Calculated properties

A sheet of TaPtSe3Te (space group Cm) (4 layers) was studied in rVV10 (remark: doubtful), where its work function φ equals 4.5 eV.
Within DFT (r2SCAN), Fe5Pt4Pd (space group P4/mmm, tetragonal) is found to have a ΔE_f of -0.3 eV/atom.
Neutral V_Zn (site 1 of 3) in La2AgZn4Ge3 (space group P-4m2, tetragonal) (supercell size: 30 atoms) was studied in vdW-DF2, where its N(E) within ~0.4 eV of E_F equals 0.358 states/eV per atom.
In_Os in Cs2K2OsO4 (space group C2/m, monoclinic) (substituted fraction x = 1/4) was studied in r²SCAN+D3(BJ)-ATM, where its substitution energy E_sub equals 0.7 eV.
Within DFT (PBEsol), HfV2O7 (hafnium vanadate) (space group Pa-3, cubic) is found to have a unit-cell parameter a of 8.879 Å. Measurements on it find a = 8.753 Å (diffraction).
F substituting for Si (site 1 of 3) in orthorhombic BaSi2 (space group Pnma) (6.25% F) was studied in DFT (PBEsol), where its calculated max. energy gap near E_F equals 0.226 eV and its calculated energy gap between occupied and unoccupied states equals 0.000 eV. In the lab, undoped BaSi2 (orthorhombic BaSi2 type, Pnma) shows a band gap of 1.3 eV (300 K, indirect).
MoVPt2Se8 (space group P2, monoclinic) was studied in PBEsol+SOC, where its calculated band-gap energy equals 0.0 eV.
Cu2GeS3 (space group Cmc21) was studied in DFT (LDA), where its m_e* equals 0.09 m_e.
Within PBE0, NaLaTi2O6 (sodium lanthanum titanate) (space group R3, rhombohedral) is found to have a calculated max. energy gap near E_F of 4.564 eV and a calculated energy gap between occupied and unoccupied states of 4.564 eV.
Within DFT (LDA), a neutral Ca vacancy in CaVB4 (space group P6/mmm) (24-atom cell, from the pure elements) (remark: doubtful: it includes the strain energy of another functional's geometry) is found to have an E_form of 2.0 eV.
Within DFT (r2SCAN), Se substituting for P in SrAu2P (space group I-4m2) (1 in 9) is found to have a unit-cell parameter a of 4.394 Å, a cell parameter along the c axis of 9.748 Å, a mean distance between the dopant and its 4 nearest neighbours of 2.730 Å and a ΔV_atom/V_atom of 2.090 %.
Within DFT (PBEsol), Na_Mo in α-molybdenum diboride (space group P6/mmm, hexagonal) (substituted fraction x = 1/18) is found to have a N(E) within ~0.4 eV of E_F of 0.462 states/eV per atom.
Al substituting for Ga in rhombohedral LaGaO3 (space group R-3c) (1 in 8) was studied in DFT (r2SCAN), where its calculated max. energy gap near E_F equals 4.707 eV and its calculated energy gap between occupied and unoccupied states equals 4.707 eV. Experiment gives undoped LaGaO3 (orthorhombic perovskite, Pnma) a band gap of 4.4 eV.
Within r²SCAN+SOC, the (100) surface of Ga8Al3 (space group C2/m) (12.8 Å film) (remark: doubtful: it includes the strain energy of another functional's geometry) is found to have a γ_surf of 0.6 J/m2.
Within DFT (LDA), Pt_Ru (site 1 of 2) in ordered Hf0.5Zr2.5Ru2 (space group P4/mmm, tetragonal) (Pt doping level: 25%) is found to have a N(E) within ~0.4 eV of E_F of 0.739 states/eV per atom.
Within EAM (force field), Ti4MoNi(110) (space group P4/mmm, tetragonal) (slab thickness = 6.6 Å) is found to have a γ_surf of 1.6 J/m2.
Within rMS-RPBEl, a 2D slab of PtVMoSe6 (space group Cm, monoclinic) (1-layer slab) is found to have a N(E) within ~0.2 eV of E_F of 0.403 states/eV per atom.
Be substituting for Al in RuAl2 (space group Fddd) (1 in 32) was studied in BEEF-vdW, where its calculated energy gap between occupied and unoccupied states equals 0.000 eV.
Within vdW-DF3-opt1, Pb2Zr3O8 (space group C2/m, monoclinic) is found to have an atomic volume of 16 Å³ per atom.
Within optB88-vdW, a 2D slab of TaMo2Se6 (space group Cm, monoclinic) (2-layer) is found to have a N(E) within ~0.2 eV of E_F of 0.431 states/eV per atom.
Mg_In (site 2 of 4) in In4Al4P3As5 (space group Cm, monoclinic) (substituted fraction x = 1/8) was studied in DFT (r2SCAN), where its substitution energy E_sub equals 0.1 eV.
Within hybrid DFT (HSE06), As_Al in Ti3AlC (space group Pm-3m, cubic) (As doping level: 14.3%) is found to have a N(E) within ~0.4 eV of E_F of 0.493 states/eV per atom.
ordered Hf0.5Zr0.5Ga (space group I-4m2, tetragonal) was studied in hybrid DFT (HSE06) (remark: doubtful: it includes the strain energy of another functional's geometry), where its ΔE_f equals -0.7 eV/atom.
Within DFT (r2SCAN), Co_Pt (next to 5 Pt, 8 Sc and 1 Zn) in Sc5Pt4Zn (space group P4/mmm, tetragonal) (substituted fraction x = 1/16) is found to have a N(E) within ~0.4 eV of E_F of 0.564 states/eV per atom, an electron spin polarization in an energy window around E_F of 2.31 %, a total magnetic moment per cell of 1.368 μ_B and a maximum site-projected spin moment of 1.703 μ_B.
Fe8Co2Si(100) (space group C2/m, monoclinic) (slab thickness = 20.6 Å) was studied in DFT (PBEsol), where its total magnetic moment per atom equals 1.9 μB per atom.
TiRuFeGe (space group F-43m, cubic) was studied in DFT (PBEsol), where its compression modulus equals 240 GPa.
Within DFT (PBEsol), NbFeIr2 (space group P4/mmm, tetragonal) is found to have a N(E) within ~0.4 eV of E_F of 0.771 states/eV per atom, an electron spin polarization in an energy window around E_F of -29.85 % and a maximum site-projected spin moment of 1.214 μ_B.
Within DFT (r2SCAN), a thin (010)-oriented layer of Ba3Cu2O5 (approximately 8 Å thick, indexed in the ordered unit cell, with Ca on the outermost Ba sites) is found to have a total magnetic moment per atom of 0.1 μB per atom.
P substituting for Ge (site 5 of 5) in Ge5Si3C6 (space group Cm) (1 in 20) was studied in DFT (r2SCAN), where its substitution energy E_sub equals 0.5 eV.
Within PBE0, neutral Ga_P (site 1 of 6) in Ga2AlP3 (space group P3m1, trigonal) (supercell size: 36 atoms) (remark: doubtful: the moment doesn't fit the electron count, so bands are partly filled on this k-mesh) is found to have a calculated max. energy gap near E_F of 0.495 eV, a calculated energy gap between occupied and unoccupied states of 0.000 eV, a total magnetic moment per cell of 1 μ_B and a maximum site-projected spin moment of 0.160 μ_B.
Mg8In6AlCd (space group I4/mmm, tetragonal) was studied in MACE-MPA-0 (machine-learned potential), where its atomic volume equals 23 Å³ per atom.
Within DFT (r2SCAN), CrPd4(110) (space group I4/m, tetragonal) (slab thickness = 4.3 Å) (remark: not the ground state) is found to have a total magnetic moment per atom of 0.8 μB per atom.